Calculated properties

Formula & Space group & System & Theory & Remark & Result & observed \\
\hline
NbCoSn & F-43m & temperature: 300, bands: hse06, carriers: holes, doping: 19 & perturbation theory (r²SCAN) & - & high-frequency dielectric constant used as input to AMSET 22.0 & - \\
NbVO5 & Cc & - & r²SCAN+U & - & formation energy per atom -2.66 eV atom⁻¹ & - \\
tetragonal BaWO4 & - & - & r²SCANh & - & theoretical minimum vertical gap between the valence and conduction bands 6.22 eV; calculated density 6.36 g/cm3; decomposition energy (negative if stable) -92 meV/atom & density 6.4 g/cm³ (tetragonal) \\
LaGe5 & No. 71 & - & r²SCAN & - & theoretical energy band gap 0.00 eV & band gap 0 eV (a metal, no gap) \\
ScC & No. 122 & - & r²SCAN & - & shear modulus of elasticity 58 GPa; Young's modulus (Y) 151 GPa & - \\
Pb3(AsO4)2 & P21/c & temperature: 900, bands: hse06, carriers: electrons, doping: 19 & strained cells' levels (r²SCAN, without spin-orbit coupling) & - & conduction-band deformation potential 2.1 eV & - \\
HgI2Cl & No. 1 & - & HSE06 & - & theoretical energy band gap 2.62 eV & - \\
NaTaO2 & P-6m2 & - & r²SCAN & - & bulk modulus B_0 170 GPa & - \\
AgMgF5 (0 1 0) surface & No. 15 & - & r²SCAN & - & specific surface energy 0.38 J m-2 & - \\
Ho5Si3C & No. 193 & - & r²SCAN, for the best-conducting or the mean polarisation & above a zero of ε1 at 0.77 eV that is too damped to count & lowest plasmon energy for the electric field along the most conductive direction or averaged over directions 15.15 eV & - \\
ScTeI & No. 59 & - & HSE06 & - & electron complexity factor (HSE06) 3; smallest principal electron effective mass (HSE06) 0.69 m_e; m_e* (HSE06, heaviest direction) 1.75 m_e; smallest HSE06 direct gap between the first and second conduction bands near the band edge 0.00 eV; assured Fermi surface complexity factor for electrons from HSE06 1.3; assured conduction-band density of states effective mass at the HSE06 level 0.79 m_e & - \\
Fe3GaGeTe3 & No. 160 & - & r²SCAN & - & atomic volume 23.1 Å^3/atom & - \\